Crystal  Symmetry  measured  Method  Remark  Result
cubic ZrCaF₆  -  -  HSE06 hybrid DFT  -  V/N 19.5 A^3/atom
LiYSe2  I41/amd  -  r2SCAN meta-GGA  -  V/N 23.4 A^3/atom
AgBiTe2  P2/m  -  r²SCAN+rVV10  -  bulk modulus B 41 GPa
ordered K₀.₅NaLi₀.₅BeF₄  P-3, No. 147  -  r2SCAN meta-GGA  -  total magnetic moment per atom 0.00 μB per atom
spinel Cr₂HgO₄  -  volume = 11.53 Å³/atom (293 K, diffraction)  DFT (PBE)  -  V/N 12.0 A^3/atom
MnCaO₂  I4₁/amd, No. 141  -  HSE06 hybrid DFT  -  largest site-resolved magnetic moment 4.20 μ_B; μ_0M_s 0.00 T; ferromagnetic stabilization energy relative to the lowest competing magnetic order -35 meV per magnetic atom
Ga₂NiS₄  P-3m1, No. 164  band gap = 1.6 eV (0 K, indirect absorption edge against temperature)  HSE06 hybrid DFT  -  Eg^HSE06 2.08 eV
Rb4Co3FeO8  P4mm  -  r²SCAN+U  -  largest site-resolved magnetic moment 3.64 μ_B; μ_0M_s 0.05 T
TaRu₂Si  Fm-3m, No. 225  -  DFT (PBE)  -  V/N 14.4 A^3/atom
SnLa₂Te₃  P4₂/nmc, No. 137  -  HSEsol  -  calculated Eg (direct) 0.51 eV; volumetric mass density 7.02 g cm⁻³; energy relative to competing phases 27 meV atom⁻¹
TaRhB  Cmcm  -  r2SCAN meta-GGA  the magnetic order is undecided  largest site-resolved magnetic moment 0.09 μ_B; μ_0M_s 0.03 T; absolute value of the spin polarization at EF 14 %; ferromagnetic stabilization energy relative to the lowest competing magnetic order 0.1 meV per magnetic atom
MnVP₈  C2, No. 5  -  r²SCAN+rVV10  -  formation enthalpy -0.37 eV atom⁻¹
Ti₃Be₄O₈  C2/m, No. 12  -  DFT (PBE)  -  calculated energy gap 0.00 eV
Pt₄KSbTe₃  C2/m, No. 12  -  r2SCAN meta-GGA  -  calculated energy gap 0.00 eV
Cu2GaAlSe4  I-42m  -  r²SCAN+rVV10  -  formation enthalpy -0.64 eV atom⁻¹
Ir₂CrMnO₅F₃  P2₁/c, No. 14  -  r²SCAN+U  -  largest site-resolved magnetic moment 4.20 μ_B; μ_0M_s 0.00 T; absolute value of the spin polarization at EF 0.0 %; ferromagnetic stabilization energy relative to the lowest competing magnetic order -14 meV per magnetic atom